hybrid DFT (HSE06) run on Nb3WCo2Si4 in C2 finished: theoretical energy gap = 0.00 eV
PET-OMAD-S (machine-learned potential) run on MgPb₃Se₄ in R-3m, ε_[1-100] = +0.75%, uniaxial finished: strain energy per atom = 0.216 meV per atom, applied uniaxial stress (σ > 0 for tension) = 0.341 GPa
hybrid DFT (HSE06) run on MnFePd2 in I4/mmm (remark: not the ground state) finished: volume per atom = 14.9 Å³ per atom
DFT (PBEsol) run on Li2MgSn in F-43m finished: enthalpy of formation = -0.38 eV atom⁻¹
DFT (PBEsol) run on alpha-NiMoO4 in C2/m, +1.6% biaxial strain in the (100) plane finished: largest local spin magnetic moment μ_spin = 1.522 μB, strain energy per atom = 4.186 meV per atom, average in-plane normal stress (+ tensile, − compressive) = 3.486 GPa; vs measured: unstrained NiMoO4 (C2/m): ordered moment 1.45 μB (for Ni, 1.5 K, neutron powder diffraction)
DFT (PBEsol) run on IrNi5 in C2/m finished: volume per atom = 11.1 Å³ per atom
PET-MAD-S 1.6 (machine-learned potential) run on La2Pt2Pd4B in I4/mmm finished: B0 = 130 GPa
DFT (r2SCAN) run on RuPd3Co2Si3 in Amm2 finished: net magnetic moment μ = 0.38 μB/atom
DFT (r2SCAN) run on B₃Mo in R-3m finished: density of states within about 0.2 eV of the Fermi energy = 0.114 states/eV per atom, Voigt–Reuss–Hill shear modulus = 232.3 GPa, E_Hill = 545.5 GPa, c11 = 625.6 GPa, c12 = 102.0 GPa, c13 = 161.6 GPa
DFT (r2SCAN) run on NaHgS in C2/m finished: B0 = 18 GPa
rVV10 run on 1T-Se₂Ti, pressure: 0.5 GPa finished: volume per atom = 22.2 Å³ per atom; vs measured: Se2Ti (P-3m1) at ambient pressure: volume 21.80 Å³/atom (diffraction)
DFT (r2SCAN) run on GaMg₄Pt₂Sn in P-6m2, ε_[1-100] = +1%, uniaxial finished: density of states within about 0.2 eV of the Fermi energy = 0.167 states/eV per atom, strain energy per atom = 0.637 meV per atom, applied uniaxial stress (σ > 0 for tension) = 1.072 GPa